Task: estimate the r2SCAN meta-GGA result for Hf6Bi2P [P-62m].
Answer: formation energy per atom -0.5 eV/atom

Task: estimate the WC result for TlIn4I5 [R-3m] (remark: doubtful).
Answer: directional harmonic mean hole mass ⟨1/mh*⟩⁻¹ 0.207 mₑ

Task: estimate the DFT (PBEsol) result for ordered Sc0.5Ga0.5N [P3m1] (under 3 GPa).
Answer: electron effective mass m* 0.22 mₑ

Task: estimate the DFT (PBEsol) result for NbFe2 [Fd-3m] (in the ferromagnetic phase).
Answer: calculated band gap 0.0 eV

Q: What does r2SCAN meta-GGA give for Ag3BiSe4 [I-42m]?
A: The optical reflectivity at a wavelength of 589 nm is 20.37 %, the n(589 nm) is 2.256, the extinction coefficient at 589 nm is 0.855, the n(193 nm) is 2.213 and the extinction coefficient at 193 nm is 1.423.

Q: What does QSGW give for Ta2O5 [P-1]?
A: The calculated direct band gap is 6.547 eV.
Experiment gives Ta2O5 (Amm2) a band gap of 4.0 eV (powder, diffuse reflectance).

Q: What does PET-OMat-S (machine-learned potential) give for Cd2Hg5S7 [R3m]?
A: The formation energy per atom is -0.3 eV/atom.

Task: estimate the HSE06 hybrid DFT result for Zr3HfSe2Te6 [P2/m] (+2.4% biaxial strain parallel to (010)).
Answer: calculated band gap 0.0 eV

Task: estimate the SevenNet-l3i5 (machine-learned potential) result for Al2GeO [I-42d].
Answer: C44 48.49 GPa, Hill-averaged Poisson ratio 0.404, isotropic aggregate VP 8.006 km/s, isotropic aggregate VS 3.215 km/s and ΘD (elastic) 449.8 K

Q: What does DFT (PBEsol) give for SrZrO3 [Cmcm] (under 2.5 GPa)?
A: The volume is 14 Å3/atom.
In experiments on SrZrO3 (Pnma) at ambient pressure, the volume is 13.79 Å³/atom (diffraction).

Task: estimate the DFT (PBEsol) result for Sc2VAsO8 [I-4].
Answer: threshold energy for strong absorption (10 per micrometer) 2.837 eV, optical reflectivity at a wavelength of 589 nm 20.55 %, n(589 nm) 2.659, extinction coefficient at 589 nm 0.000, n(193 nm) 2.631 and extinction coefficient at 193 nm 1.480

Task: estimate the DFT (PBEsol) result for LiNb3O8 [P21/c].
Answer: lowest optical phonon frequency at Γ (imaginary shown as negative) 58.44 cm⁻¹, average high-frequency dielectric constant 5.683 and directionally averaged long-wavelength refractive index 2.384

Task: estimate the r2SCAN meta-GGA result for MgTiCdGa [Pmmm].
Answer: optical reflectivity at a wavelength of 589 nm 48.25 %, n(589 nm) 3.289, extinction coefficient at 589 nm 2.651, n(193 nm) 0.720 and extinction coefficient at 193 nm 2.538

Q: What does HSE06 hybrid DFT give for double perovskite Ba2LuRuO6 (starting from the P-1 structure) (remark: not the ground state)?
A: The mass density is 7.566 g/cm³, the average nearest-neighbor distance is 2.168 Å, the a-axis lattice constant is 8.280 Å and the shortest Ru nearest-neighbor distance is 1.947 Å.
As measured, it has a = 8.272 Å (diffraction).

Q: What does DFT (PBEsol) give for Y2InGaAl3P7 [Cm]?
A: The calculated direct band gap is 1.250 eV.

Task: estimate the rVV10 result for C52H46S4 [P-1] (remark: doubtful).
Answer: directional harmonic mean hole mass ⟨1/mh*⟩⁻¹ 7.140 mₑ